DFT results

formula; space group; case; functional; remark; result; experiment
delta-WN; P-6m2; (11-20) surface, 8.6 Å film; DFT (PBE); -; N(E) within ~0.2 eV of EF 0.520 states/eV per atom; -
In5GaPSb4As; Cm; -; WC; -; theoretical band gap 0.00 eV; -
AuCuSb2; P-3m1, trigonal; -; r2SCAN meta-GGA; -; "N(E) within ~0.2 eV of EF 0.409 states/eV per atom; average Fermi velocity 8.213 10⁵ m/s"; -
CoCuAl2; P4/mmm, tetragonal; -; PET-OMat-S (machine-learned potential); -; average volume per atom 12.4 A^3/atom; -
LaYO3 (lanthanum yttrium oxide); P3m1, trigonal; (11-20) surface plane, 7.6-Å-thick slab; DFT-LDA; -; electron affinity 1.61 eV; -
Li9Al4 (100) surface; P-1, triclinic; 13.0-Å-thick slab; PBE+D3(BJ); -; work function φ 3.68 eV; -
GeO (germanium monoxide); P4/nmm, tetragonal; ultrathin sheet, 2-layer-thick film; r2SCAN+rVV10; -; electron affinity 3.43 eV; -
cubic aluminum nitride (110) surface; F-43m, cubic; 4.6-Å-thick slab; HSE06@PBE; -; theoretical band gap 2.83 eV; bulk AlN (zincblende, F-43m): band gap = 5.34 eV
W2SSe2Te; Cm, monoclinic; -; rev-vdW-DF2; -; theoretical lowest direct bandgap 1.179 eV; -
ReAg2Cl6; R-3, rhombohedral; Vac_Re (q = 0) center, 36-atom supercell; rVV10; not the ground state; "total magnetic moment per cell 5 Bohr magnetons; highest spin moment of any atom 1.103 Bohr magnetons"; -
MgZnSe2; P3m1; (11-20) surface, 6.2 Å film; HSE06+D4; -; theoretical band gap 3.43 eV; -
KTl2Bi3S6; C2/m; -; DFT (PBEsol); doubtful: it relaxed to a cell whose proportions differ from the given one's by over 8%; average volume per atom 26.3 A^3/atom; -
Y2O3 (yttrium oxide); -; (0001) thin film, about 10 Å thick, with gallium in place of the outermost yttrium; r2SCAN meta-GGA; -; electron affinity 2.18 eV; -
zinc blende mercury selenide (110) surface; -; 4.3-Å-thick slab; PET-MAD-S 1.6+D3(BJ) (machine-learned potential); -; surface energy γ 0.28 J/m2; -
pyrite-type tin dioxide (001) surface; -; 7.8-Å-thick slab; DFT (PBE); -; theoretical lowest direct bandgap 0.693 eV; bulk SnO2 (rutile, P42/mnm): band gap = 3.7 eV (0 K)
α-iron; -; Li_Fe center, 12.5% Li-doped; DFT (PBEsol); doubtful: the average over energy may be far from the value at the Fermi level itself, and can even change the other way; "N(E) within ~0.4 eV of EF 0.853 states/eV per atom; DOS spin polarization near EF 9.71 %"; -
MgGe3O4; Amm2, orthorhombic; -; DFT-LDA; -; heat of formation -1.69 eV per atom; -
FeB-type YNi (001) surface; -; 5.5-Å-thick slab; PET-OMat-S (machine-learned potential); -; surface energy γ 1.10 J/m2; -
TiPtSi; Pnma; In substituting for Si, 1 in 8; DFT (PBEsol); -; substitution energy E_sub 2.51 eV; -
matlockite-type BaFI; P4/nmm; Te substituting for I, 1 in 8; revPBE; -; "total magnetic moment per cell 1 Bohr magnetons; highest spin moment of any atom 0.743 Bohr magnetons"; -
Nb; Im-3m; (110) surface, 4.7 Å film; DFT-LDA; -; N(E) within ~0.2 eV of EF 1.395 states/eV per atom; -
B2NAs; C2/m, monoclinic; -; SevenNet-0 (machine-learned potential); -; heat of formation -0.14 eV per atom; -
Hg2Zn2Se2TeS (11-20) surface; R3m, rhombohedral; 10.7-Å-thick slab; HSE06 hybrid DFT; -; VBM depth below vacuum 5.95 eV; -
Sc3Y2N5; I4/mmm, tetragonal; Vac_Sc (q = 0) center (site 2 of 2), supercell size: 50 atoms, reference: pure elements; r2SCAN+D3(BJ); doubtful: it includes the strain energy of another functional's geometry; ΔEf 9.70 eV; -
Ga3P2As (010) surface; Cm, monoclinic; 11.7-Å-thick slab; DFT (PBEsol); -; theoretical lowest direct bandgap 1.512 eV; -
TaWMo; Amm2, orthorhombic; -; vdW-DF-cx; doubtful: it includes the strain energy of another functional's geometry; heat of formation -0.11 eV per atom; -
stannite copper cadmium tin sulfide; -; Sn_i (q = 0) center, supercell size: 32 atoms, reference: pure elements; PBE+D3(BJ); doubtful: it includes the strain energy of another functional's geometry; ΔEf 2.21 eV; -
rhombohedral bismuth selenide; R-3m, rhombohedral; ultrathin sheet, 3-layer-thick film; HSE06@PBE; -; theoretical band gap 0.89 eV; Bi2Se3 (tetradymite-type, 2 quintuple layers, R-3m): optical gap = 0.8 eV (few layers, film, 2 layers, optical absorption)
Tl3AsSe3 (thallium arsenic selenide); R3m, rhombohedral; -; PET-OMat-S (machine-learned potential); -; heat of formation -0.32 eV per atom; -
ZrTiN2 (010) surface; C2/m, monoclinic; 4.7-Å-thick slab; SevenNet-l3i5 (machine-learned potential); -; surface energy γ 2.40 J/m2; -
MnBi2Te4; R-3m, rhombohedral; ultrathin sheet, 1 ML; TPSS; -; electron affinity 3.99 eV; -
YSc3InN5; Imm2; (010) surface, 4.6 Å film; r2SCAN meta-GGA; doubtful: it includes the strain energy of another functional's geometry; surface energy γ 1.07 J/m2; -